Calculated properties

PBEsol, quasi-harmonic to first order run on Ga3Si5P2 in R3m finished: DFT-PBEsol average linear TEC in the range 300–1000 K = 3.1 ppm/°C, direction-averaged linear CTE at 300 K from PBEsol = 2.2 ppm/°C, thermodynamic Gruneisen parameter γth from PBEsol at T = 300 K = 0.31, (∂P/∂T)_V at 300 K from PBEsol = 0.53 MPa/K
PBEsol, quasi-harmonic to first order run on Th2CN in I41/amd finished: DFT-PBEsol average linear TEC in the range 300–1000 K = 6.1 ppm/°C, direction-averaged linear CTE at 300 K from PBEsol = 5.8 ppm/°C, thermodynamic Gruneisen parameter γth from PBEsol at T = 300 K = 1.31, (∂P/∂T)_V at 300 K from PBEsol = 2.80 MPa/K
PBEsol, quasi-harmonic to first order run on Th3P4-type La₃Te₄ finished: DFT-PBEsol average linear TEC in the range 300–1000 K = 15.7 ppm/°C, direction-averaged linear CTE at 300 K from PBEsol = 15.2 ppm/°C, thermodynamic Gruneisen parameter γth from PBEsol at T = 300 K = 1.96, (∂P/∂T)_V at 300 K from PBEsol = 2.63 MPa/K; vs measured: Grüneisen parameter = 1.76 (295 K, experimental thermodynamic value from Delaire et al. 2009)
PBEsol, quasi-harmonic to first order run on Pr₃InO in Pm-3m, No. 221 finished: DFT-PBEsol average linear TEC in the range 300–1000 K = 11.0 ppm/°C, direction-averaged linear CTE at 300 K from PBEsol = 10.3 ppm/°C, thermodynamic Gruneisen parameter γth from PBEsol at T = 300 K = 1.50, (∂P/∂T)_V at 300 K from PBEsol = 2.41 MPa/K